Computed values

SCAN gives NaHMn2O5 in Cm (remark: not the ground state; doubtful: it includes the strain energy of another functional's geometry) a formation energy from the elements of -1.75 eV/atom.

rVV10 predicts that GeBi2Te4 in R3m has a formation energy from the elements of -0.18 eV/atom. Experiment gives GeBi2Te4 (R-3m) a formation enthalpy of -149.8 kJ/mol (powder, 298 K, EMF of concentration cells).

PW91 gives LuNi2Ga2C in I4/mmm (remark: doubtful: it includes the strain energy of another functional's geometry) a formation energy from the elements of -0.19 eV/atom.

MACE-MPA-0 (machine-learned potential) gives HfO6SnSrZr in R3m a formation energy from the elements of -3.03 eV/atom.

AM05 predicts that O2Sc2Se in I4/mmm has a formation energy from the elements of -2.88 eV/atom.

MACE-MPA-0 (machine-learned potential) gives Nb2RuFe in P4/mmm a formation energy from the elements of -0.14 eV/atom.

PW91 predicts that Ge3O8Zr in Cmmm (remark: doubtful: it includes the strain energy of another functional's geometry) has a formation energy from the elements of -1.63 eV/atom.

PET-OMat-S (machine-learned potential) predicts that Ag5AlY2 in R-3m has a formation energy from the elements of -0.28 eV/atom.